When fluorite-type NiSi2 (biaxial ε_∥ = +1.2%, (001) plane) is calculated with PBE (remark: without LO-TO splitting), the maximum zone-center phonon frequency (no LO-TO splitting) is 330 cm^-1.
When TaNbC2 in P-6m2 is calculated with LAK, the density of electronic states g(E) within roughly 0.2 eV on either side of the Fermi level is 0.207 states/eV per atom.
When cubic PbTiO3 in Pm-3m (at 4 GPa) is calculated with PBEsol, the lowest zone-centre optic mode frequency (negative when imaginary) is -131.5 cm^-1.
We ran LDA on fluorite-type CoSi2 in Fm-3m (uniaxially strained by +1.2% along [111]) and found that its density of electronic states g(E) within roughly 0.2 eV on either side of the Fermi level is 0.333 states/eV per atom, its Fermi velocity averaged over the Fermi surface is 7.602 10⁵ m/s, its total energy per atom referenced to zero strain is 1.503 meV/atom and its tension-positive uniaxial stress is 3.109 GPa.
We ran GFN1-xTB (tight binding) on NbMoS4 in Pmma (P = 2 GPa) and found that its volume is 16.3 Å3/atom.
When Nb2C in P-3m1 (biaxial ε_∥ = +2.4%, (0001) plane) is calculated with MACE-MPA-0 (machine-learned potential), the lowest zone-centre optic mode frequency (negative when imaginary) is 146.6 cm^-1.
When AlF3 in Pm-3m (uniaxially strained by -1.5% along [001]) is calculated with PET-OMat-S (machine-learned potential), the total energy per atom referenced to zero strain is 2.559 meV/atom and the tension-positive uniaxial stress is -4.763 GPa.
We ran PBE on ZnGeO3 in C2/m and found that its volume is 11.0 Å3/atom.
When AlCl3 in R-3 is calculated with rVV10 (remark: doubtful), the hole effective mass m_h* harmonically averaged over directions is 2.133 m0.
We ran r²SCAN on Sr2LaTaAs4 in C2/m (uniaxial ε_[010] = +1%, ε_⊥ = 0) and found that its theoretical E_g is 0.00 eV.
We ran GFN1-xTB (tight binding) on SnGe3 in R3m (uniaxially strained by -1.5% along [11-20]) and found that its volume is 26.0 Å3/atom.
When In4GaAlP6 in Pm (uniaxially strained by -3% along [100]) is calculated with LDA, the theoretical E_g is 0.72 eV.
When alpha-Ge3N4 (biaxial ε_∥ = -2%, (10-10) plane) is calculated with PBEsol, the theoretical E_g is 2.30 eV.
When wurtzite InP in P6_3mc (P = 1 GPa) is calculated with PET-MAD-S 1.6 (machine-learned potential), the volume is 25.3 Å3/atom. Experimentally, InP (F-43m) at ambient pressure has a volume of 25.27 Å³/atom (diffraction).
We ran optB88-vdW on Li5NCl2 in R-3m (uniaxially strained by -1.5% along [1-100]) and found that its volume is 13.8 Å3/atom.
When PbZrN2 in P3m1 (P = 3 GPa) is calculated with HSEsol, the theoretical lowest direct band-gap energy E_dir is 1.364 eV.
When LaYAl2O6 in R32 is calculated with SCAN (remark: doubtful), the hole effective mass m_h* harmonically averaged over directions is 1.028 m0.
We ran TPSS on Ru3RhCo2Al6 in Cm (biaxial ε_∥ = -3.6%, (001) plane) (remark: doubtful) and found that its density of electronic states g(E) within roughly 0.4 eV on either side of the Fermi level is 0.414 states/eV per atom.
We ran PBE on a 2D slab of WMoSe4 and found that its electron effective mass m* is 0.46 m0.
When AgIn in C2/m is calculated with r²SCAN (remark: without LO-TO splitting), the maximum zone-center phonon frequency (no LO-TO splitting) is 156 cm^-1.
When SrCdBiF in P4/nmm (on the lattice of SrCdSbF) is calculated with PBEsol, the hole effective mass m_h* harmonically averaged over directions is 0.347 m0.
We ran r²SCAN on MgCd4ZnTe6 in Cm (biaxial ε_∥ = +0.5%, (001) plane) and found that its electron effective mass m* is 0.11 m0.
We ran PBEsol on In3GaAs4 in Amm2 and found that its volume is 26.8 Å3/atom.
We ran r²SCAN on Sn2WSiO8 in R3m and found that its lattice parameter a is 5.828 Å, its cell parameter along the c axis is 32.46 Å, its theoretical density is 3.013 g/cm³, its average nearest-neighbor distance is 1.756 Å, its shortest center-to-vertex distance in the Si coordination polyhedron is 1.593 Å and its distance from silicon to the furthest atom in its first coordination sphere is 1.635 Å.
When HfZrN2 in C2/m (-3.6% uniaxial strain along [010]) is calculated with CHGNet 0.3.0 (machine-learned potential), the volume is 11.9 Å3/atom.
When Rb2LiNiF6 in Fm-3m is calculated with r²SCAN, the theoretical band gap on the k-point mesh, which may exceed the true gap (0 if below 0.1 eV) is 0.00 eV.
When ScFeAl2O6 in P-3m1 is calculated with PET-OMat-S (machine-learned potential) (remark: not the ground state), the shear modulus (VRH average) is 102.4 GPa, the Young's modulus (Voigt–Reuss–Hill average) is 261.1 GPa, the stiffness matrix element C11 is 317.9 GPa, the stiffness matrix element C12 is 144.2 GPa, the stiffness matrix element C13 is 127.0 GPa and the stiffness matrix element C33 is 306.8 GPa.
We ran rev-vdW-DF2 on Ge2STe in Cm (uniaxially strained by +1.2% along [100]) (remark: doubtful) and found that its hole effective mass m_h* harmonically averaged over directions is 0.283 m0.
We ran PBE on Sn3GeSi2N8 in Pm (biaxial ε_∥ = -0.75%, (001) plane) and found that its lattice parameter a is 8.223 Å, its cell length b is 3.179 Å, its cell parameter along the c axis is 8.375 Å, its theoretical density is 5.126 g/cm³, its average nearest-neighbor distance is 1.843 Å and its shortest center-to-vertex distance in the Sn coordination polyhedron is 1.995 Å.
We ran PBE+U on Ba2Cr2MnO8 in C2/m and found that its net magnetization is 0.54 μ_B/atom.
We ran LDA on ScGaN2 in P-4m2 (uniaxially strained by +3% along [100]) and found that its volume is 12.7 Å3/atom.
We ran LDA on Pb2BiNbO6 in P4/mmm (remark: doubtful: it includes the strain energy of another functional's geometry) and found that its E_form is -1.71 eV/atom.